First-principles data

With r2SCAN meta-GGA, we obtain for zinc-blende GeC (F-43m) (temperature: 300) a maximum directional lattice thermal conductivity at 300 K from the Boltzmann transport equation with r2SCAN of 287.06 W/m-K, an average LTC at 300 K excluding isotope scattering, from r2SCAN Boltzmann transport calculations of 1171.45 W/m-K, a four-phonon scattering rate of heat-carrying phonons normalized to their total rate at 300 K (Boltzmann equation, r2SCAN functional) of 2.0 %, a MFP below which phonons contribute 50% of κ_lat at 300 K (r²SCAN, BTE) of 436.8 nm, a r2SCAN phonon thermal conductivity in the a direction at 300 K from Boltzmann transport theory of 287.06 W/m-K and a κ_lat,b (300 K, BTE, r2SCAN) of 287.06 W/m-K.

With r2SCAN meta-GGA, we obtain for AlNbO3 (C2/m) a maximum directional lattice thermal conductivity at 300 K from the Boltzmann transport equation with r2SCAN of 67.95 W/m-K and a κ_lat/α_linear (r2SCAN, 300 K) of 12.40 MW/m.

Calculations on orthorhombic AlAsO4 (Cmmm) (temperature: 300) with r2SCAN meta-GGA yield a maximum directional lattice thermal conductivity at 300 K from the Boltzmann transport equation with r2SCAN of 68.95 W/m-K, an average LTC at 300 K excluding isotope scattering, from r2SCAN Boltzmann transport calculations of 48.98 W/m-K, a four-phonon scattering rate of heat-carrying phonons normalized to their total rate at 300 K (Boltzmann equation, r2SCAN functional) of 3.4 %, a MFP below which phonons contribute 50% of κ_lat at 300 K (r²SCAN, BTE) of 67.5 nm, a r2SCAN phonon thermal conductivity in the a direction at 300 K from Boltzmann transport theory of 25.65 W/m-K and a κ_lat,b (300 K, BTE, r2SCAN) of 52.06 W/m-K.

Calculations on Li3Zr4Ni4In3Pb (R3m) (temperature: 300) with r2SCAN meta-GGA yield a maximum directional lattice thermal conductivity at 300 K from the Boltzmann transport equation with r2SCAN of 6.03 W/m-K, an average LTC at 300 K excluding isotope scattering, from r2SCAN Boltzmann transport calculations of 6.13 W/m-K, a four-phonon scattering rate of heat-carrying phonons normalized to their total rate at 300 K (Boltzmann equation, r2SCAN functional) of 4.7 %, a MFP below which phonons contribute 50% of κ_lat at 300 K (r²SCAN, BTE) of 45.3 nm, a r2SCAN phonon thermal conductivity in the a direction at 300 K from Boltzmann transport theory of 5.86 W/m-K and a κ_lat,b (300 K, BTE, r2SCAN) of 5.86 W/m-K.

With r2SCAN meta-GGA, we obtain for Cu3TaTe3Se (R3m) (temperature: 300) a maximum directional lattice thermal conductivity at 300 K from the Boltzmann transport equation with r2SCAN of 4.22 W/m-K, an average LTC at 300 K excluding isotope scattering, from r2SCAN Boltzmann transport calculations of 4.25 W/m-K, a four-phonon scattering rate of heat-carrying phonons normalized to their total rate at 300 K (Boltzmann equation, r2SCAN functional) of 7.5 %, a MFP below which phonons contribute 50% of κ_lat at 300 K (r²SCAN, BTE) of 68.9 nm, a r2SCAN phonon thermal conductivity in the a direction at 300 K from Boltzmann transport theory of 4.20 W/m-K and a κ_lat,b (300 K, BTE, r2SCAN) of 4.20 W/m-K.

With r²SCAN+rVV10, we obtain for tetragonal CdP2 (I4_122) (temperature: 300) a maximum directional lattice thermal conductivity at 300 K from the Boltzmann transport equation with r2SCAN of 7.52 W/m-K, an average LTC at 300 K excluding isotope scattering, from r2SCAN Boltzmann transport calculations of 5.63 W/m-K, a four-phonon scattering rate of heat-carrying phonons normalized to their total rate at 300 K (Boltzmann equation, r2SCAN functional) of 9.0 %, a MFP below which phonons contribute 50% of κ_lat at 300 K (r²SCAN, BTE) of 102.3 nm, a r2SCAN phonon thermal conductivity in the a direction at 300 K from Boltzmann transport theory of 4.55 W/m-K and a κ_lat,b (300 K, BTE, r2SCAN) of 4.55 W/m-K. Measurements on CdP2 (P43212) find a thermal conductivity of 15 W/(m K) (single crystal, 300 K).

With r²SCAN+rVV10, we obtain for monoclinic W3Te4Se2 (C2/c) (temperature: 300) a maximum directional lattice thermal conductivity at 300 K from the Boltzmann transport equation with r2SCAN of 26.68 W/m-K, an average LTC at 300 K excluding isotope scattering, from r2SCAN Boltzmann transport calculations of 18.96 W/m-K, a four-phonon scattering rate of heat-carrying phonons normalized to their total rate at 300 K (Boltzmann equation, r2SCAN functional) of 3.0 %, a MFP below which phonons contribute 50% of κ_lat at 300 K (r²SCAN, BTE) of 138.8 nm, a r2SCAN phonon thermal conductivity in the a direction at 300 K from Boltzmann transport theory of 26.68 W/m-K and a κ_lat,b (300 K, BTE, r2SCAN) of 26.64 W/m-K.

Calculations on monoclinic Li2MgNb4O8 (P2/m) (temperature: 300, grain: 20) with r2SCAN meta-GGA yield a maximum directional lattice thermal conductivity at 300 K from the Boltzmann transport equation with r2SCAN of 26.15 W/m-K, an average LTC at 300 K excluding isotope scattering, from r2SCAN Boltzmann transport calculations of 17.77 W/m-K, a four-phonon scattering rate of heat-carrying phonons normalized to their total rate at 300 K (Boltzmann equation, r2SCAN functional) of 12.0 %, a MFP below which phonons contribute 50% of κ_lat at 300 K (r²SCAN, BTE) of 28.2 nm, a r2SCAN phonon thermal conductivity in the a direction at 300 K from Boltzmann transport theory of 21.04 W/m-K and a κ_lat,b (300 K, BTE, r2SCAN) of 26.15 W/m-K.

Calculations on monoclinic ordered BeSiAs0.5P1.5 (C2) with r2SCAN meta-GGA yield a maximum directional lattice thermal conductivity at 300 K from the Boltzmann transport equation with r2SCAN of 85.85 W/m-K.

Calculations on rhombohedral ZnAl2Si4P2S (R3m) (temperature: 300, grain: 20) with r2SCAN meta-GGA yield a maximum directional lattice thermal conductivity at 300 K from the Boltzmann transport equation with r2SCAN of 26.69 W/m-K, an average LTC at 300 K excluding isotope scattering, from r2SCAN Boltzmann transport calculations of 21.66 W/m-K, a four-phonon scattering rate of heat-carrying phonons normalized to their total rate at 300 K (Boltzmann equation, r2SCAN functional) of 8.3 %, a MFP below which phonons contribute 50% of κ_lat at 300 K (r²SCAN, BTE) of 57.7 nm, a r2SCAN phonon thermal conductivity in the a direction at 300 K from Boltzmann transport theory of 26.69 W/m-K and a κ_lat,b (300 K, BTE, r2SCAN) of 26.69 W/m-K.

With r²SCAN+rVV10, we obtain for orthorhombic CsAlSb4 (Pnma) (temperature: 300) a maximum directional lattice thermal conductivity at 300 K from the Boltzmann transport equation with r2SCAN of 3.25 W/m-K, an average LTC at 300 K excluding isotope scattering, from r2SCAN Boltzmann transport calculations of 1.61 W/m-K, a four-phonon scattering rate of heat-carrying phonons normalized to their total rate at 300 K (Boltzmann equation, r2SCAN functional) of 13.0 %, a MFP below which phonons contribute 50% of κ_lat at 300 K (r²SCAN, BTE) of 18.1 nm, a r2SCAN phonon thermal conductivity in the a direction at 300 K from Boltzmann transport theory of 0.78 W/m-K and a κ_lat,b (300 K, BTE, r2SCAN) of 3.25 W/m-K.

With r²SCAN+rVV10, we obtain for orthorhombic ZnGeN2 (Pna2_1) (temperature: 300) a maximum directional lattice thermal conductivity at 300 K from the Boltzmann transport equation with r2SCAN of 71.97 W/m-K, an average LTC at 300 K excluding isotope scattering, from r2SCAN Boltzmann transport calculations of 74.37 W/m-K, a four-phonon scattering rate of heat-carrying phonons normalized to their total rate at 300 K (Boltzmann equation, r2SCAN functional) of 4.0 %, a MFP below which phonons contribute 50% of κ_lat at 300 K (r²SCAN, BTE) of 474.6 nm, a r2SCAN phonon thermal conductivity in the a direction at 300 K from Boltzmann transport theory of 66.51 W/m-K and a κ_lat,b (300 K, BTE, r2SCAN) of 67.02 W/m-K.

Calculations on BeSiN2 (P-4m2) (temperature: 300) with r2SCAN meta-GGA yield a maximum directional lattice thermal conductivity at 300 K from the Boltzmann transport equation with r2SCAN of 320.96 W/m-K, an average LTC at 300 K excluding isotope scattering, from r2SCAN Boltzmann transport calculations of 293.45 W/m-K, a four-phonon scattering rate of heat-carrying phonons normalized to their total rate at 300 K (Boltzmann equation, r2SCAN functional) of 2.1 %, a MFP below which phonons contribute 50% of κ_lat at 300 K (r²SCAN, BTE) of 157.5 nm, a r2SCAN phonon thermal conductivity in the a direction at 300 K from Boltzmann transport theory of 320.96 W/m-K and a κ_lat,b (300 K, BTE, r2SCAN) of 320.96 W/m-K.

With r2SCAN meta-GGA, we obtain for orthorhombic Sc2HfO5 (Cmcm) (temperature: 300) a maximum directional lattice thermal conductivity at 300 K from the Boltzmann transport equation with r2SCAN of 13.65 W/m-K, an average LTC at 300 K excluding isotope scattering, from r2SCAN Boltzmann transport calculations of 12.14 W/m-K, a four-phonon scattering rate of heat-carrying phonons normalized to their total rate at 300 K (Boltzmann equation, r2SCAN functional) of 5.1 %, a MFP below which phonons contribute 50% of κ_lat at 300 K (r²SCAN, BTE) of 85.4 nm, a r2SCAN phonon thermal conductivity in the a direction at 300 K from Boltzmann transport theory of 13.64 W/m-K and a κ_lat,b (300 K, BTE, r2SCAN) of 9.05 W/m-K.

Calculations on rhombohedral AlF3 (temperature: 300) with r2SCAN meta-GGA yield a maximum directional lattice thermal conductivity at 300 K from the Boltzmann transport equation with r2SCAN of 25.65 W/m-K, an average LTC at 300 K excluding isotope scattering, from r2SCAN Boltzmann transport calculations of 20.70 W/m-K, a four-phonon scattering rate of heat-carrying phonons normalized to their total rate at 300 K (Boltzmann equation, r2SCAN functional) of 7.2 %, a MFP below which phonons contribute 50% of κ_lat at 300 K (r²SCAN, BTE) of 12.6 nm, a r2SCAN phonon thermal conductivity in the a direction at 300 K from Boltzmann transport theory of 18.22 W/m-K and a κ_lat,b (300 K, BTE, r2SCAN) of 18.22 W/m-K. When AlF3 (phase not stated) is measured, the thermal conductivity is 0.31 W/(m K) (cross-plane, 0.194-0.544 um film on sapphire).

Calculations on osarsite (OsAsS) (P2_1/c) (temperature: 300) with r²SCAN+rVV10 yield a maximum directional lattice thermal conductivity at 300 K from the Boltzmann transport equation with r2SCAN of 44.89 W/m-K, an average LTC at 300 K excluding isotope scattering, from r2SCAN Boltzmann transport calculations of 40.33 W/m-K, a four-phonon scattering rate of heat-carrying phonons normalized to their total rate at 300 K (Boltzmann equation, r2SCAN functional) of 1.4 %, a MFP below which phonons contribute 50% of κ_lat at 300 K (r²SCAN, BTE) of 151.4 nm, a r2SCAN phonon thermal conductivity in the a direction at 300 K from Boltzmann transport theory of 38.70 W/m-K and a κ_lat,b (300 K, BTE, r2SCAN) of 35.97 W/m-K.